[PBE] WP2 (C2/m): V/N = 14.8 A^3/atom; vs experimental value: volume = 14.60 Å³/atom (diffraction)
[PET-OMat-S (machine-learned potential)] LiIn3 (Pm-3m): V/N = 24.0 A^3/atom
[PET-OMAD-S (machine-learned potential)] Ta5V (P2/m): V/N = 17.0 A^3/atom
[PBEsol] Co3Ge2 (P-6m2): V/N = 12.5 A^3/atom